First-principles data

GeTaSe₄ (Cmc2₁) | r2SCAN+rVV10 | average volume per atom: 22.9 Å^3/atom
Ag₃O (R3̄) | r2SCAN | average volume per atom: 15.3 Å^3/atom [expt.: Ag3O (P-31m): volume 15.16 Å³/atom (diffraction)]
NaCaMgAlSi4O12 (C2), (11-1) surface | r2SCAN | surface energy σ: 1.38 J/m^2
Au₂SnO₄ (P1̄) | r2SCAN+rVV10 | ρ_calc: 10.35 g/cm3 | energy above the convex hull of competing phases: 94 meV per atom | E_coh: 4.04 eV atom⁻¹
Cs2CaSe2 (Ibam) | HSEsol | calculated minimum vertical gap between the valence and conduction bands: 3.48 eV | ρ_calc: 3.79 g/cm3 | energy above the convex hull of competing phases: 54 meV per atom
iron monoaluminide (P4/mmm) | r2SCAN | average volume per atom: 12.8 Å^3/atom [expt.: FeAl (Pm-3m): volume 12.32 Å³/atom (diffraction)]
Cs₂AgMnCl₆ (I4/mmm) | HSE06 | calculated minimum vertical gap between the valence and conduction bands: 1.41 eV | ρ_calc: 3.64 g/cm3 | energy above the convex hull of competing phases: 0 meV per atom
Sr₈CaAu₆O₁₂ (P4̄2₁c) | r2SCAN | formation energy per atom: -2.06 eV atom⁻¹
brookite titanium(IV) oxide (Pbca) | r2SCAN+rVV10 | ρ_calc: 4.15 g/cm3 | E_coh: 6.91 eV atom⁻¹ [expt.: density 4170 kg/m³ (brookite); TiO2 (phase not stated): cohesive energy 456 kcal/mol (total bonding energy per mole of formula units)]
Fe₄Al₅ (I4/mmm) | r2SCAN | largest local moment: 2.33 μB | net magnetization: 0.84 T | magnitude of the spin polarization at the Fermi level: 49 % | E(lowest non-FM order) − E(FM): 11 meV per magnetic atom
NiIn₂GeO₆ (R3) | r2SCAN+U | calculated minimum vertical gap between the valence and conduction bands: 2.30 eV
BaCrS₂ (P4/nmm) | r2SCAN | bulk modulus B_0: 56 GPa